DFT results

According to GGA-PBE, wolframite-type TaScO₄ (-1.5% uniaxial strain along [100], other dimensions held) has a mean distance to the nearest neighbour of 1.962 Å, a shortest distance from Sc to its first shell of neighbours of 2.078 Å and a longest distance from Sc to its first shell of neighbours of 2.175 Å.
At the mBJ level, grattarolaite (Fe₃PO₇) (+2.4% biaxial strain in the (0001) plane) (remark: not the ground state) shows a largest spin moment on one atom of 4.181 μB. As measured, unstrained Fe3PO7 (rhombohedral, non-centrosymmetric, R3m) has an ordered moment of 4.3 μB (powder, for Fe).
According to PW91, tetragonal TiBaO₃ (+1% biaxial strain in the (001) plane, other dimensions held) has an energy relative to the unstrained cell of 2.960 meV/atom and a mean in-plane stress, positive in tension of 3.585 GPa.
At the GGA-PBE level, Fe₂SmBSi in Cmcm shows a formation energy of -0.41 eV/atom.
At the optB88-vdW level, HfSiO₄ in Cmmm (-3% biaxial strain in the (001) plane) shows a lowest optical phonon at the zone centre (negative if imaginary) of 132.2 cm⁻¹.
At the r²SCAN level, Ti₂SrPbO₆ in P4/mmm (at 10 GPa) shows a lattice constant a of 5.466 Å, a lattice constant c of 3.867 Å, a density of 6.994 g/cm³, a mean distance to the nearest neighbour of 2.091 Å, a shortest distance from Sr to its first shell of neighbours of 2.718 Å and a longest distance from Sr to its first shell of neighbours of 2.733 Å.
At the GGA-PBE level, WN in P6₃mc shows an elastic Debye temperature of 333.5 K.
According to GGA-PBEsol, NbBSi2 in R3m (+1.5% biaxial strain in the (0001) plane) has a volume of 13.9 Å³/atom.
According to GGA-PBE, zabuyelite (Li₂CO₃) in C2/c has a volume of 10.1 Å³/atom. When it is measured, the volume is 9.88 Å³/atom (diffraction).
According to GGA-PBEsol, argutite (GeO₂) (+0.5% biaxial strain in the (001) plane) has a volume of 9.5 Å³/atom. Measurements on unstrained GeO2 (P42/mnm) find a volume of 9.26 Å³/atom (diffraction).
At the PET-OMat-S (machine-learned potential) level, L10 FePt in P4/mmm (+1% biaxial strain in the (001) plane) shows a lowest optical phonon at the zone centre (negative if imaginary) of 183.2 cm⁻¹.
According to WC, Re₂W in Fmmm has a computed band gap of 0.00 eV.
At the rev-vdW-DF2 level, TaCoS₄ in P6̄m2 (at 0.5 GPa) shows a volume of 17.5 Å³/atom.
According to r²SCAN, Sr2TiTaO6 in P4/mmm has a formation energy of -3.33 eV/atom.
According to GGA-PBEsol, VWN₂ in Pmm2 has a computed band gap of 0.00 eV.
At the SCAN level, CrVSe₂ in C2/m shows a magnetic moment of 0.00 μB/atom.